Simulation summary

At the r²SCAN level, rhombohedral Al2B3N5 in R3m (at a pressure of 10 GPa) shows an atomic volume of 7 Å^3/atom.

According to GGA-PBEsol, orthorhombic Cu2InGaO4 in Pnnm has an atomic volume of 12 Å^3/atom.

At the PET-OMAD-S (machine-learned potential) level, cubic Nb3Ru in Pm-3n shows an atomic volume of 17 Å^3/atom.

At the HSE level, orthorhombic Ba2Zn3Ga in Pmm2 shows an atomic volume of 29 Å^3/atom.

At the HISS level, tetragonal Ti3Cu4 in I4/mmm (uniaxially strained by -0.5% along [001]) shows an atomic volume of 14 Å^3/atom. Experimentally, unstrained Ti3Cu4 (I4/mmm) has a volume of 13.86 Å³/atom (diffraction).

According to DFT-LDA, rhombohedral KLi2As in R3m has an atomic volume of 24 Å^3/atom.

According to MACE-MPA-0 (machine-learned potential), orthorhombic tridymite (silica) in C2221 (at a pressure of 4.5 GPa) has an atomic volume of 13 Å^3/atom. In experiments on SiO2 (C2221) at ambient pressure, the volume is 15.08 Å³/atom (diffraction).

At the r²SCAN level, CaMnCoP2 in I-4m2 shows an atomic volume of 15 Å^3/atom.

According to r²SCAN+D3(BJ), MgNbVO2F8 in Cm (+3.6% uniaxial strain along [100]) has an atomic volume of 15 Å^3/atom.

According to HSE, MgLi2SnTe4 in I-4 has an atomic volume of 33 Å^3/atom.

According to GGA-PBEsol, monoclinic Zr2Au in C2/m has an atomic volume of 20 Å^3/atom. In the lab, Zr2Au (I4/mmm) shows a volume of 20.52 Å³/atom (diffraction).

According to GGA-PBEsol, FeCuN in P4/nmm (at 4 GPa) has an atomic volume of 9 Å^3/atom.